First-principles data

Q: What does DFT-r2SCAN give for BaCu₂S₂ (space group #141)?
A: The length of lattice vector a is 6.396 Å, the c-axis length is 12.22 Å, the density is 4.364 g/cm³, the avg. NN distance r_NN is 2.344 Å, the shortest Cu nearest-neighbour distance is 2.140 Å and the maximum first-shell bond length around copper is 2.140 Å.

Q: What does DFT-r2SCAN give for Ni₃Sb (space group #221)?
A: The length of lattice vector a is 3.692 Å, the density is 9.828 g/cm³, the avg. NN distance r_NN is 2.611 Å and the average bond length from Sb to its 12 closest atoms is 2.611 Å.

Q: What does DFT-r2SCAN give for ordered Mg₀.₅Zn₀.₅La₂ (space group #123)?
A: The length of lattice vector a is 3.927 Å, the c-axis length is 12.23 Å, the density is 5.679 g/cm³ and the avg. NN distance r_NN is 3.323 Å.

In experiments on unstrained PdPtF6 (R-3), a = 5.038, c = 14.316 Å (single crystal, X-ray diffraction).
Task: estimate the DFT-r2SCAN result for PdPtF₆ (space group #148) (-0.5% [0001] uniaxial strain).
Answer: length of lattice vector a 5.050 Å, c-axis length 14.41 Å, density 6.504 g/cm³, avg. NN distance r_NN 1.987 Å and maximum first-shell bond length around fluorine 2.107 Å

Task: estimate the DFT-r2SCAN result for K2NaSbO4 (space group I-4).
Answer: length of lattice vector a 6.174 Å, c-axis length 7.605 Å, density 3.287 g/cm³ and avg. NN distance r_NN 2.160 Å

Q: What does DFT-HSE06 give for KMg₄Sb₃ (space group #166) (biaxial ε_∥ = +1%, (0001) plane)?
A: The length of lattice vector a is 4.775 Å, the c-axis length is 37.70 Å, the density is 3.357 g/cm³, the avg. NN distance r_NN is 2.908 Å, the shortest Mg nearest-neighbour distance is 2.740 Å and the maximum first-shell bond length around magnesium is 2.993 Å.

Task: estimate the DFT-r2SCAN result for AgNbSe₃ (space group #63).
Answer: length of lattice vector a 3.546 Å, cell parameter along the b axis 14.69 Å, c-axis length 8.226 Å, density 6.782 g/cm³ and avg. NN distance r_NN 2.621 Å

In experiments on NbS (P-6m2), a = 3.32, c = 3.23 Å (WC type, S-poor, in equilibrium with Nb, X-ray powder diffraction).
Task: estimate the DFT-r2SCAN result for NbS (space group P-6m2).
Answer: length of lattice vector a 3.300 Å, c-axis length 3.314 Å, density 6.638 g/cm³, avg. NN distance r_NN 2.525 Å, shortest S nearest-neighbour distance 2.525 Å and maximum first-shell bond length around sulfur 2.525 Å

Task: estimate the DFT-r2SCAN result for Al₃BP₃As (space group #25) (biaxial ε_∥ = -0.75%, (001) plane).
Answer: length of lattice vector a 3.683 Å, cell parameter along the b axis 7.465 Å, c-axis length 5.373 Å, density 2.918 g/cm³, avg. NN distance r_NN 2.206 Å and shortest As nearest-neighbour distance 2.390 Å

Q: What does DFT-r2SCAN give for ordered GeS₀.₃₇₅Se₀.₅Te₀.₁₂₅ (space group #160)?
A: The length of lattice vector a is 3.890 Å, the c-axis length is 85.54 Å, the density is 4.979 g/cm³ and the avg. NN distance r_NN is 2.604 Å.

Q: What does DFT-HSE06 give for ordered In₀.₅Al₀.₅Sb (space group #160) (+0.8% [112̄0] uniaxial strain)?
A: The length of lattice vector a is 4.493 Å, the c-axis length is 44.04 Å, the density is 4.960 g/cm³, the avg. NN distance r_NN is 2.723 Å, the shortest Sb nearest-neighbour distance is 2.665 Å and the maximum first-shell bond length around antimony is 2.834 Å.

Q: What does DFT-r2SCAN give for Rb₂TeBr₄I₂ (space group #12)?
A: The length of lattice vector a is 13.78 Å, the cell parameter along the b axis is 7.829 Å, the c-axis length is 7.988 Å, the density is 4.091 g/cm³, the avg. NN distance r_NN is 2.975 Å and the lattice angle β of the conventional cell is 124.8 °.

Q: What does DFT-r2SCAN give for LaTi₂CoIr (space group #63)?
A: The length of lattice vector a is 6.022 Å, the cell parameter along the b axis is 10.37 Å, the c-axis length is 6.010 Å, the density is 8.595 g/cm³ and the avg. NN distance r_NN is 2.611 Å.

Q: What does r2SCAN+D3(BJ) give for TaWV₂S₈ (space group #156)?
A: The length of lattice vector a is 3.212 Å, the c-axis length is 24.34 Å, the density is 5.521 g/cm³ and the avg. NN distance r_NN is 2.396 Å.

Experimentally, YNiBi (F-43m) at ambient pressure has a = 6.408 Å (powder XRD).
Q: What does DFT-PBEsol give for half-Heusler YNiBi (space group F-43m) (at 4 GPa)?
A: The length of lattice vector a is 6.305 Å, the density is 9.451 g/cm³, the avg. NN distance r_NN is 2.730 Å, the shortest Ni nearest-neighbour distance is 2.730 Å, the maximum first-shell bond length around nickel is 2.730 Å and the dilatation ΔV/V is -3.951 %.

Experimentally, CaPd (Pm-3m) has a = 3.518 Å (cP2).
Q: What does DFT-r2SCAN give for B2 CaPd?
A: The length of lattice vector a is 3.510 Å, the density is 5.628 g/cm³, the avg. NN distance r_NN is 3.039 Å and the average bond length from Ca to its 8 closest atoms is 3.039 Å.